r2SCAN+D3(BJ) gives Ga$_4$CO$_4$ in I-4, #82 (uniaxial strain ε = +1.5% along [110]) a ⟨ε$_∞$⟩ of 4.095 and a long-wavelength index of refraction (isotropic average) of 2.024.
HSE06 gives HfSnSi$_2$O$_8$ in Cmmm, #65 (with the lattice vectors of SnGeSi$_2$O$_8$) a calculated bandgap energy of 5.46 eV.
SCAN gives SnCdSe$_2$ in P4/mmm, #123 (remark: doubtful) an average v$_F$ of 7.355 10⁵ m/s.
LDA predicts that Al$_2$Pt$_2$LuMg in P-3m1, #164 has an electronic density of states near the Fermi level (within about 0.2 eV) of 0.443 states/eV per atom.
PET-OMAD-S (machine-learned potential) gives AuRb in Fm-3m, #225 an atomic volume of 40.2 Å^3/atom. In experiments on AuRb (Pm-3m), the volume is 34.64 Å³/atom (diffraction).
HSE06 gives In$_2$Ag$_2$TeSe$_3$ in C2, #5 a calculated bandgap energy of 0.95 eV.
SCAN+rVV10 gives Ag$_2$SrP in I-4m2, #119 an electronic density of states near the Fermi level (within about 0.2 eV) of 0.521 states/eV per atom and an average v$_F$ of 3.800 10⁵ m/s.
LDA gives Y3Sc2GaN6 in P4/mmm (remark: doubtful: it includes the strain energy of another functional's geometry) a formation energy of -1.79 eV per atom.
PBEsol predicts that Au$_2$GeSSe$_2$ in Cmc2$_1$, #36 (remark: doubtful) has a low-frequency dielectric constant of 9.2.
LDA gives ZnZr$_4$SiC$_2$ in P-6m2, #187 (remark: doubtful: it includes the strain energy of another functional's geometry) a formation energy of -0.71 eV per atom.
rVV10 gives HfZrSe2Te2 in P-3m1 (+1% biaxial strain in the (0001) plane) an electronic density of states near the Fermi level (within about 0.2 eV) of 0.261 states/eV per atom, a strain energy per atom of 1.773 meV per atom and a ⟨σ$_∥$⟩ (tension positive) of 0.997 GPa.
PET-MAD-S 1.6 (machine-learned potential) predicts that titanium tungsten niobium carbide (Ti₂WNbC₄) in P4mm, tetragonal has a Voigt–Reuss–Hill shear modulus of 166.9 GPa, an E$_{Hill}$ of 413.0 GPa, an elastic stiffness constant C$_{11}$ of 469.4 GPa, an elastic stiffness constant C$_{12}$ of 223.6 GPa, an elastic stiffness constant C$_{13}$ of 94.27 GPa and an elastic stiffness constant C$_{33}$ of 592.4 GPa.
PBEsol predicts that GaInPt$_2$ in P4/mmm, #123 has a calculated bandgap energy of 0.00 eV.
r2SCAN gives Ga3PO7 in R3m an atomic volume of 11.0 Å^3/atom. Experiment gives Ga3PO7 (R3m) a volume of 10.98 Å³/atom (293 K, diffraction).
PBEsol gives CuPdTi in I4mm, #107 (with the lattice vectors of HfPdCu) an electronic density of states near the Fermi level (within about 0.2 eV) of 0.649 states/eV per atom, an average v$_F$ of 2.780 10⁵ m/s, an orientationally averaged unscreened plasma frequency of 3.418 eV, a Drude ħω_p (ab-plane component) of 3.538 eV, a c-axis unscreened plasma energy of 3.167 eV and a product of resistivity and electron mean free path, averaged over directions of 15.26 10⁻¹⁶ Ω m².
PET-OMat-S (machine-learned potential) predicts that Sn$_4$CdSe$_4$Te in Imm2, #44 (with the lattice vectors of CdZn$_4$Se$_4$Te) (remark: without LO-TO splitting) has a highest phonon wavenumber at q = 0 (without LO–TO splitting) of 276 cm-1.
PBEsol predicts that Mg2Cd2BeTe5 in R3m (remark: doubtful) has a lattice thermal conductivity at 300 K, averaged over x, y and z of 3.334 W/m-K, a phonon thermal conductivity along the c-axis at 300 K of 2.421 W/m-K and a mean κ$_{lat}$ of the monoisotopic crystal at T = 300 K of 3.398 W/m-K.
PBEsol gives AlSbO$_4$ in P2/c, #13 a formation energy of -2.15 eV per atom.
SevenNet-0 (machine-learned potential) gives Cd3BeN2O in P4/mmm a compression modulus of 118 GPa.
HISS gives TiAg$_3$NaSe$_4$ in P-43m, #215 a calculated smallest direct gap of 2.857 eV.
r2SCAN gives TiHfN$_2$ in I4$_1$/amd, #141 (with the lattice vectors of HfZrN$_2$) an electronic density of states near the Fermi level (within about 0.2 eV) of 0.431 states/eV per atom.
MACE-MPA-0 (machine-learned potential) gives TlCs$_2$PO$_4$ in Imm2, #44 (remark: without LO-TO splitting) a highest phonon wavenumber at q = 0 (without LO–TO splitting) of 946 cm-1.
PET-OMat-S (machine-learned potential) predicts that MoZr$_5$ in C2/m, #12 (biaxially strained by -1.2% in the (001) plane) has a minimum optical phonon frequency ω$_{min}$ at the Γ point (imaginary modes negative) of 59.08 cm-1.
PET-OMat-S (machine-learned potential) predicts that CuNbHf in P4/nmm, #129 has a Voigt–Reuss–Hill shear modulus of 46.69 GPa, an E$_{Hill}$ of 125.4 GPa, an elastic stiffness constant C$_{11}$ of 187.1 GPa, an elastic stiffness constant C$_{12}$ of 106.2 GPa, an elastic stiffness constant C$_{13}$ of 97.63 GPa and an elastic stiffness constant C$_{33}$ of 221.1 GPa.
BEEF-vdW gives LaMgNO in Pmc2$_1$, #26 a minimum optical phonon frequency ω$_{min}$ at the Γ point (imaginary modes negative) of 77.85 cm-1.
BLYP gives Al$_2$In$_2$N$_3$As in Pm, #6 (biaxially strained by -3% in the (001) plane) an electronic density of states near the Fermi level (within about 0.2 eV) of 0.209 states/eV per atom, a strain energy per atom of 16.08 meV per atom and a ⟨σ$_∥$⟩ (tension positive) of -5.170 GPa.
r2SCAN predicts that BaCrNiAs2 in I-4m2 (at 4 GPa) (remark: doubtful; without LO-TO splitting) has a highest phonon wavenumber at q = 0 (without LO–TO splitting) of 304 cm-1.
HSE06 predicts that AlGa$_2$NSb$_2$ in Imm2, #44 has a formation energy of -0.17 eV per atom.
r2SCAN+D3(BJ) gives 2H-WS$_2$ (external pressure of 3 GPa) an atomic volume of 17.1 Å^3/atom. In experiments on WS2 (P63/mmc) at ambient pressure, the volume is 17.68 Å³/atom (diffraction).
PBEsol predicts that ScYRb$_2$Se$_4$ in P2/m, #10 (uniaxial strain ε = +1.2% along [001]) has a strain energy per atom of 0.789 meV per atom and a stress along the uniaxial loading direction (positive for tension) of 0.744 GPa.
LDA gives ZnTe an atomic volume of 27.3 Å^3/atom. Measurements on it find a volume of 28.08 Å³/atom (diffraction).
PBEsol gives B20 RuGe in P2$_1$3, #198 (remark: doubtful: the gap is so narrow that the bands may be crossed or inverted) a calculated bandgap energy of 0.14 eV. Experiment gives it a band gap of 0.15 eV (B20 cubic, ceramic, electrical resistivity).